Calculated properties

Experiment gives C3H2AgN3O3 (P21/c) a volume of 10.84 Å³/atom (123 K, diffraction). We ran r²SCAN+rVV10 on monoclinic C₃H₂AgN₃O₃ [P2₁/c, #14] and found that its volume is 10.4 A^3/atom.

When monoclinic Na₂MgMn₂O₆ [C2/m, #12] is calculated with r²SCAN+U, the Mn local moment is 2.67 Bohr magnetons.

We ran r²SCAN+U shifted to the HSE06 gap on MnGe(SO4)3 [R3c] and found that its direct optical absorption onset E_onset at 1 μm⁻¹ is 5.37 eV, its calculated absorption onset relative to the band gap is 1.69 eV, its direct optical absorption onset E_onset at 10 μm⁻¹ is 6.82 eV, its α_dir(589 nm) is 0.00 per μm and its η_max of an ideal 0.5 μm thick solar cell (direct transitions only) is 0.1 %.

When rhombohedral Na₄MnSc₃Te₈ [R3̄m, #166] is calculated with r²SCAN+rVV10, the DOS at the Fermi level (SOC included) is 0.26 per eV per atom.

We ran DFT (r2SCAN) on orthorhombic VRh₂Ir [Ama2, #40] and found that its ε2^inter(3 eV) is 30 and its ε2^inter(5 eV) is 8.4.

We ran DFT (r2SCAN) on tin-119 Mössbauer spectra of monoclinic Sr₂AuSn₃ [Cm, #8] and found that its mean IS (vs. CaSnO₃ or SnO₂) is 2.18 mm/s.

We ran DFT (r2SCAN) on In5S5Br [Pmn21] and found that its elastic tensor component C11 is 81.7 GPa, its elastic tensor component C12 is 23.0 GPa, its elastic tensor component C13 is 27.3 GPa, its elastic tensor component C22 is 67.8 GPa, its elastic tensor component C23 is 27.1 GPa and its elastic tensor component C33 is 40.4 GPa.

When tetragonal NdMgSi₂ [I4₁/amd, #141] is calculated with DFT (r2SCAN), the Nd-5d N(EF) per eV per Nd atom is 0.39 and the Si-3p N(EF) per eV per Si atom is 0.18.

When LaCu2SbAs [P4/nmm] is calculated with DFT (r2SCAN), the worst-axis resistivity scaling figure of merit ρ0 × λ is 77.6 ×10⁻¹⁶ Ω m².

When rhombohedral CsAg₂YCl₆ [R3, #146] is calculated with r²SCAN+rVV10, the E_above_hull is 58 meV per atom, the cohesive energy is 3.74 eV/atom and the density is 3.90 g/cc.

We ran DFT (r2SCAN) on Fr2RbGaF6 [Fm-3m] and found that its heat of formation is -3.04 eV/atom.

We ran DFT (r2SCAN) on triclinic C₁₆H₂₄Br₄N₂Zn [P1, #1] and found that its r2SCAN gap without SOC is 3.33 eV.

When orthorhombic La₃CuAg [Cmcm, #63] is calculated with DFT (r2SCAN), the volume is 28.7 A^3/atom.

We ran DFT (r2SCAN) on tetragonal Pd₃PtAu₄ [I4/mmm, #139] and found that its real part of the dielectric constant at a wavelength of 633 nm is -8.5 and its ε2 at 633 nm is 16.

When tetragonal K₂AtF [P4/nmm, #129] is calculated with r²SCAN+rVV10, the heat of formation is -2.23 eV/atom.

When monoclinic VRu₂Rh₈ [C2/m, #12] is calculated with DFT (r2SCAN), the ε2^inter(0.5 eV) is 285, the ε2^inter(0.75 eV) is 167, the ε2^inter(1 eV) is 100, the ε2^inter(1.25 eV) is 76, the ε2^inter(1.5 eV) is 65 and the ε2^inter(2 eV) is 42.

We ran DFT (r2SCAN) on tetragonal AuPO₄ [I4̄, #82] and found that its calculated band gap is 2.01 eV.

We ran DFT (r2SCAN) on rhombohedral Na₄Pm₃PuS₈ [R3̄m, #166] and found that its electron effective mass is 8.10 m₀.

We ran DFT (r2SCAN) on BaAl2TiO6 [C2/c] and found that its oxygen 2p occupation number per atom is 5.1 and its centroid of the occupied O 2p PDOS (E_VBM = 0) is -2.06 eV.

When triclinic C₂₃H₂₉O₄P [P1, #1] is calculated with r²SCAN + SOC, the energy separation of the spin-split valence bands is 0.00 meV and the magnitude of the conduction-band spin splitting is 0.00 meV.

When rhombohedral Mg₃Rh₄Sn [R3̄m, #166] is calculated with DFT (r2SCAN), the average Bader volume per Mg atom is 5.2 Å³, the average Bader volume per Rh atom is 22.4 Å³ and the average Bader volume per Sn atom is 15.9 Å³.

When monoclinic Mg₈Pt₂Cu [C2/m, #12] is calculated with DFT (r2SCAN), the Mg–Pt nearest-neighbor distance is 2.66 angstrom and the Mg–Cu nearest-neighbor distance is 2.69 angstrom.

When Rh4Pt4In [I4/mmm] is calculated with DFT (r2SCAN), the average Bader volume per Rh atom is 14.3 Å³, the average Bader volume per Pt atom is 16.3 Å³ and the average Bader volume per In atom is 12.6 Å³.

When rutile-type PdF2 [P42/mnm] is calculated with DFT (r2SCAN), the electron effective mass is 1.90 m₀.